First-principles data

crystal & space group & case & method & remark & result & experiment \\
\hline
Sn & Fm-3m & (110) surface, 6.8 Å film & DFT-PBE & - & mean nearest-neighbour distance 3.072 Å; extent of the slab's atomic coordinates along the surface normal 4.352 Å; shortest interatomic distance 3.072 Å & - \\
W3MoS5Te2Se & Pm & - & rev-vdW-DF2 & - & formation energy from the elements -0.69 eV per atom & - \\
Ti2NbAl9 & C2/m & Hg_{Al} (site 1 of 4), 1 out of 18 & DFT-r2SCAN & - & density of states N(E) averaged over approximately EF ± 0.4 eV 0.388 states/eV per atom & - \\
zinc-blende HgTe & - & (110) face, slab thickness = 6.9 Å & DFT-PBE & - & theoretical energy band gap 0.81 eV & bulk HgTe (F-43m): band gap = 0.0 eV (300 K) \\
YSc5N6 & P-3m1 & - & DFT-r2SCAN & - & density of states N(E) averaged over approximately EF ± 0.4 eV 0.014 states/eV per atom & - \\
ordered In0.4Ga0.6Sb & C2 & V_{In} (q = 0), relative to the pure elements, supercell of 30 atoms & PW91 & doubtful: it includes the strain energy of another functional's geometry & formation energy 1.95 eV & - \\
BiSb3Se3Te3 & Cm & Br_{Se} (next to 6 Sb), 1 out of 9 & PBE+D3(BJ) & - & ΔE_sub -0.02 eV & - \\
ordered Mg0.8Zn0.2O & Immm & - & DFT-PBEsol & - & shear sound speed (polycrystalline) 5.089 km/s; elastic-constant Debye temperature TD 793.8 K & - \\
HfZr3CN3 & P3m1 & - & optB88-vdW & - & density of states N(E) averaged over approximately EF ± 0.4 eV 0.268 states/eV per atom & - \\
CoNiSi4 & P4/mmm & Ga_{Co}, 1 out of 4 & DFT-PBE & - & lattice parameter a 3.872 Å; cell length c 5.470 Å; doped-site bond distance d_avg, averaged over the 8 nearest neighbours 2.516 Å; relative change in mean atomic volume 5.200 % & - \\
In2NSb & R3m & (11-20) face, slab thickness = 7.8 Å & DFT-r2SCAN & - & WF 4.27 eV & - \\
Al5GaSb6 & Cm & (010) surface, 6.6 Å film & DFT-r2SCAN & - & conduction band minimum below the vacuum level 4.78 eV & - \\
ordered SrSe0.5S0.5 & P4/nmm & Sb_{Se} (site 2 of 2), 25% Sb doping & WC & - & theoretical HOMO-LUMO gap 0.000 eV & - \\
PtPdGe2 & Pmc21 & (010) face, slab thickness = 12.3 Å & AM05 & doubtful: it includes the strain energy of another functional's geometry & γ_surf 1.87 J/m² & - \\
chalcostibite CuSbS2 & - & - & DFT-PBE & - & volume per atom 21.3 Å³/atom & volume = 20.69 Å³/atom (diffraction) \\
HfZrTaSe6 & Cm & 2D slab, 1 layer thick & PET-OMAD-S (machine-learned potential) & doubtful: it includes the strain energy of another functional's geometry & formation energy from the elements -1.12 eV per atom & - \\
laitakarite (Bi4Se3) & - & V_{Bi} (q = 0) (next to 3 Bi and 3 Se), +0.8% biaxial (0001) strain, 28-atom supercell, Bi-rich conditions & PBE+D3(BJ) & - & formation energy 1.60 eV & - \\
YAlO3 & Imma & Li_{i} (q = 0), 40 atoms per supercell & DFT (LDA) & doubtful: the moment doesn't fit the electron count, so bands are partly filled on this k-mesh & total spin magnetic moment of the cell 0.836 μB; largest atomic spin magnetic moment 0.186 μB & - \\
Cu3Au-type Ni3Pt & - & (111) face, slab thickness = 6.2 Å & DFT-PBEsol & - & WF 5.30 eV & - \\
Be2MnCo & Fm-3m & (110) face, slab thickness = 7.4 Å & DFT-PBEsol & - & magnetization M 0.85 Bohr magnetons per atom & - \\
Ga6Te3Se2S & - & 2D slab & HSE06@PBE & doubtful & E_vac − E_VBM 5.93 eV & - \\
ordered Ge0.25Si0.75 & P3m1 & V_{Si} (q = 0) (site 2 of 9), 48-atom host supercell, Si-rich regime & DFT-PBEsol & doubtful & formation energy 2.39 eV & - \\
RuIrSi2 & - & (110) thin film, about 15 Å thick, with cobalt in place of the outermost ruthenium & rev-vdW-DF2 & - & density of states N(E) averaged over approximately EF ± 0.2 eV 0.503 states/eV per atom & - \\
W3MoS3Se5 & P3m1 & Sb_{Se} (site 4 of 5), 1 out of 15 & PBE+D3(BJ) & - & lattice parameter a 3.241 Å; cell length c 25.05 Å; doped-site bond distance d_avg, averaged over the 3 nearest neighbours 2.753 Å; relative change in mean atomic volume 0.565 % & - \\